When hexagonal PdFeS2 (P-6m2) (under an applied pressure of 4 GPa) is calculated with PBEsol, the V/N is 14.2 A^3/atom.
When orthorhombic TiBa2STe2Se (Immm) is calculated with HSE06 (remark: doubtful: it includes the strain energy of another functional's geometry), the formation enthalpy is -1.73 eV/atom.
When Sr3Tl (P4/mmm) (on the lattice of Sr3Al) is calculated with r²SCAN, the elastic modulus C44 is 13.77 GPa, the Poisson's ratio (Voigt–Reuss–Hill average) is 0.253, the polycrystalline longitudinal sound velocity is 2.863 km/s, the S-wave velocity of the polycrystalline material is 1.646 km/s and the Debye temperature Θ_D from the average sound velocity is 155.2 K.
When monoclinic C2H4O2SSe (Pc) (uniaxially strained by -3% along [010], zero transverse strain) is calculated with r²SCAN+D3(BJ) (remark: doubtful), the reciprocal of the direction-averaged inverse hole effective mass is 1.514 m_0.
We ran PBEsol on orthorhombic FeZnO2 (Pmmm) and found that its V/N is 9.7 A^3/atom.
When hexagonal Nb3HfSi2Sn2 (P-6m2) is calculated with HSE06, the formation enthalpy is -0.34 eV/atom.
When LaIrSbO6 (P-31m) is calculated with optB88-vdW (remark: doubtful: it includes the strain energy of another functional's geometry), the formation enthalpy is -1.97 eV/atom.
When hexagonal GaTi4C2Se (P-6m2) is calculated with SG4, the density of states N(E) averaged over approximately E_F ± 0.2 eV is 0.263 states/eV per atom.
When Hf2VW3 (P4/mmm) is calculated with HSE06, the V/N is 17.1 A^3/atom.
We ran PBEsol on hexagonal Ni3Mn (P6_3/mmc) and found that its computed VBM–CBM gap is 0.00 eV. In experiments on Ni3Mn (ordered fcc, Pm-3m), the band gap is 0 eV (metallic, no gap).
We ran PBEsol+SOC on tetragonal CoRuSc4 (P4/mmm) ((001)-plane biaxial strain: +1.5%) and found that its density of states N(E) averaged over approximately E_F ± 0.2 eV is 0.751 states/eV per atom, its largest atomic spin magnetic moment is 0.703 μ_B and its maximum absolute m_orb over all atomic sites is 0.035 μ_B.
When hexagonal Mg6FeGe2 (P-62m) ((11-20)-plane biaxial strain: -3%) is calculated with r²SCAN, the out-of-plane strain normal to (11-20) is 1.702 %.
We ran r²SCAN on hexagonal ScHf2N (P6_3/mmc) ((10-10)-plane biaxial strain: -3%) (remark: doubtful) and found that its E_strain is 29.66 meV per atom.
When wolframite-type nickel tungstate (uudd state) is calculated with r²SCAN, the largest atomic spin magnetic moment is 1.638 μ_B and the magnetic energy difference E − E(FM start) is -5.127 meV per Ni atom. Experiment gives NiWO4 (P2/c) an ordered moment of 2.25 μB (for Ni, by neutron diffraction, on a single crystal).
When tetragonal WMo2Ge2 (P4/mbm) (same cell size and shape as Ti2WGe2) is calculated with r²SCAN, the density of states N(E) averaged over approximately E_F ± 0.2 eV is 0.736 states/eV per atom.
We ran PBEsol+U on PbZn2O3 (Immm) (at 2.5 GPa) and found that its electron effective mass is 0.92 m_0.
When orthorhombic HgSnPb2Te4 (Cmmm) is calculated with TM, the computed VBM–CBM gap is 0.00 eV.
When CuGeO3 (P21/c) (+3% biaxial strain in the (001) plane) is calculated with PET-OMAD-S (machine-learned potential), the E_strain is 11.48 meV per atom and the mean in-plane stress σ_∥ (positive = tensile) is 5.408 GPa.
We ran optB88-vdW on trigonal CsGeO6Cl (P312) (uniaxially strained by -1.6% along [11-20]) and found that its computed VBM–CBM gap is 2.49 eV.
When orthorhombic BiTi2Sb3 (Fmm2) is calculated with PBEsol, the formation enthalpy is -0.40 eV/atom.
We ran PBEsol on hexagonal NiCo2Mo3 (P-6m2) and found that its density of states N(E) averaged over approximately E_F ± 0.2 eV is 1.056 states/eV per atom, its spin polarization near the Fermi level is -9.41 % and its largest atomic spin magnetic moment is 0.485 μ_B.
When trigonal Ge2Bi2S5 (P-3m1) ((0001)-plane biaxial strain: -1.2%) is calculated with r²SCANh, the computed VBM–CBM gap is 1.13 eV.
When Mg2HfGeO6 (R3) (+2.4% uniaxial strain along [0001]) is calculated with HSE06, the electron effective mass is 0.45 m_0.
When PbCdSTe (I-4m2) is calculated with SevenNet-l3i5 (machine-learned potential) (remark: without LO-TO splitting), the top zone-centre optical mode is 174 cm-1.
When trigonal ordered La3MnIn0.5Ga0.5S7 (P3) (ferromagnetically ordered) is calculated with HSE06, the lattice parameter a is 10.21 Å, the cell parameter along the c axis is 6.256 Å, the ρ_calc is 4.636 g/cc and the average nearest-neighbor distance is 2.553 Å.
We ran r²SCAN on rhombohedral Zr4SiN5 (R-3m) (under an applied pressure of 6 GPa) and found that its computed VBM–CBM gap is 0.00 eV.
We ran MVS on trigonal PbCd3SeTe3 (P3m1) and found that its electron effective mass is 0.35 m_0.
When tetragonal CuAlW (I4mm) is calculated with r²SCAN, the reflectance at 589 nm is 51.08 %, the optical extinction coefficient at a wavelength of 589 nm is 2.797 and the refractive index at 193 nm is 1.556.
We ran HSE06 on UCr4C4 (I4/m) and found that its V/N is 10.1 A^3/atom.
When Mg4Sn3GeAs8 (P1) (-1% uniaxial strain along [001]) is calculated with GLLB-SC, the computed VBM–CBM gap is 1.55 eV.
When tetragonal MoSc2O6 (I-42m) (same cell size and shape as Lu2MoO6) is calculated with HSE06+BSE, the E_b^exc of the direct-exciton ground state is 1.238 eV, the energy of the first bright exciton is 3.722 eV and the refractive index at 589 nm including excitonic effects is 2.183.
When MnZnS2 (P3m1) (spins alternating (10-11) planes) is calculated with PBEsol, the computed VBM–CBM gap is 1.16 eV.